{"compound": "cubic PbTiO₃", "space_group": "No. 221", "method": "GW (G₀W₀@PBE)", "calculated Eg^dir [eV]": 2.835}
{"compound": "GeSnI₄", "system": "two-dimensional structure, both in-plane lattice constants changed by +1.5%", "method": "DFT-PBE", "remark": "doubtful", "directionally averaged hole effective mass (harmonic mean) [m0]": 0.933}
{"compound": "NaLiFe₂O₄", "space_group": "No. 74", "method": "PBE+U", "magnetic moment per atom [μB per atom]": 0.00}
{"compound": "trigonal Te", "space_group": "No. 152", "method": "PET-MAD-S 1.6 (machine-learned potential)", "compression modulus [GPa]": 18, "observed": "bulk modulus = 23.02 GPa (hexagonal)"}
{"compound": "Sc₃GaN₄", "space_group": "No. 166", "method": "DFT-PBEsol", "heat of formation [eV atom⁻¹]": -1.60}
{"compound": "Pb3SiGe4", "space_group": "P3m1", "system": "on the lattice of Sn3SiGe4", "method": "DFT-PBEsol", "mean nearest-neighbour (NN) spacing [Å]": 2.511, "⟨dNN⟩ (Pb site, 4-fold coordination) [Å]": 2.660}
{"compound": "wurtzite CdS", "space_group": "No. 186", "method": "DFT (LDA)", "remark": "without LO-TO splitting", "maximum zone-center phonon frequency (no LO-TO splitting) [cm-1]": 302, "observed": "CdS (F-43m): highest zone-centre phonon = 246 cm⁻¹ (film, 4.1 nm, 100 K, in situ resonant Raman)"}
{"compound": "AsAl₂B₃N₆", "space_group": "No. 38", "method": "DFT (LDA)", "average DOS within approximately ±0.4 eV of the Fermi level [states/eV per atom]": 0.286}